* LiCaAs [Pnma], (001) surface plane, 11.8 Å film: HISS theoretical band gap 1.4 eV
* LuFe$_4$Ge$_2$, (100) thin film, about 10 Å thick, with Si for the outermost Ge: r²SCAN theoretical band gap 0.0 eV
* Hf$_2$Pd$_2$Au, (001) thin film, about 10 Å thick (on the ordered crystal's own axes), with Cu for the outermost Au: r²SCAN theoretical band gap 0.0 eV
* MgS [P42/mnm]: HSE theoretical band gap 4.5 eV
* BaPb$_2$C$_2$O$_6$F$_2$ [R$\bar{3}$m], 2D slab, 1 layer: HSE12s theoretical band gap 5.2 eV
* Ba$_2$Sr$_3$Au$_2$O$_8$ [Fmm2]: M06 theoretical band gap 3.7 eV
* MnPdS$_2$ [R$\bar{3}$m], (10$\bar{1}$0) surface plane, 4.5 Å film: vdW-DF-C09 theoretical band gap 0.0 eV
* InGaAs$_2$ [I$\bar{4}$2d], (110) surface plane, 12.5 Å film: HSEsol theoretical band gap 1.4 eV [expt.: Ga0.5In0.5As (alloy, F-43m): band gap 0.72 eV (polycrystal, 300 K, direct, n = 5e16 to 2.5e18 cm-3, photoconductivity)]
* LaAg3In2 [P63/mmc], (10-10) surface, 8.3 Å film: HSE theoretical band gap 0.0 eV
* GaAl3N3P [Pm]: mBEEF theoretical band gap 0.5 eV
* Mg$_4$ScRh$_5$ [P4/mmm], (110) surface plane, 6.6 Å film: rMS-RPBEl theoretical band gap 0.0 eV
* Sc4RuPd3 [P4/mmm]: HISS theoretical band gap 0.0 eV
* Ca2AlSi [Amm2], (010) surface, 19.9 Å film: HSE theoretical band gap 0.0 eV
* HgZnS2 [Pmc21], (010) surface, 6.9 Å film: HSE theoretical band gap 2.3 eV
* La$_5$SiTe$_4$ [I4/m]: TM theoretical band gap 0.0 eV
* Hf$_2$ZrS$_2$Se$_4$ [C2/m], 2D slab, 1 layer: HSE06+D3 theoretical band gap 1.4 eV
* HfTi$_2$O [Cmmm], (100) surface plane, 4.6 Å film: HSEsol+SOC theoretical band gap 0.0 eV
* Ag3InGa3 [P63/mmc], (0001) surface, 11.9 Å film: r²SCAN theoretical band gap 0.0 eV
* MgGaAlS$_3$Se [P1]: revPBE0 theoretical band gap 4.6 eV
* MgCd$_4$O$_5$ [I$\bar{4}$], (100) surface plane, 11.8 Å film: HSE03 theoretical band gap 0.7 eV
* Cr$_4$AlTe$_8$ [F$\bar{4}$3m]: HISS theoretical band gap 0.0 eV
* Ca$_2$In$_2$Bi$_3$ [C2/m], (110) surface plane, 8.7 Å film: optB88-vdW theoretical band gap 0.0 eV
* In2Ga2Se3Te [Pm]: LDA+SOC theoretical band gap 0.2 eV
* zinc blende ZnPo, (110) surface plane, 20.0 Å film: HSE theoretical band gap 1.0 eV
* Pt$_2$Cu, (001) thin film, about 11 Å thick, with Ni for the outermost Pt: PBEsol+DMFT theoretical band gap 0.0 eV
* AgFeO2 [C2/c]: GGA-PBEsol theoretical band gap 0.0 eV [expt.: AgFeO2 (3-layer polytype, R-3m): optical gap 1.82 eV (powder, diffuse reflectance)]
* AgSCO$_3$F$_3$ [R$\bar{3}$], 2D slab, 2 layers: HSE06+D3(BJ) theoretical band gap 4.7 eV
* CaPtH4 [Immm], (100) surface, 5.8 Å film: r²SCAN theoretical band gap 1.7 eV
* CsAgBr2 [P4/nmm], (100) surface, 10.4 Å film: PBEsol+D3(BJ) theoretical band gap 2.0 eV
* ScAgSe$_2$ [P2$_1$2$_1$2$_1$], (001) surface plane, 13.1 Å film: HSE12s theoretical band gap 1.8 eV
* RuRh4Pt4, (100) film, about 8 Å thick (on the ordered crystal's own axes), with Pd for the outermost Pt: HISS theoretical band gap 0.0 eV
* ScHfAu4, (010) film, about 9 Å thick ({100} on the underlying tetragonal axes), with Ag for the outermost Au: GGA-PBEsol theoretical band gap 0.0 eV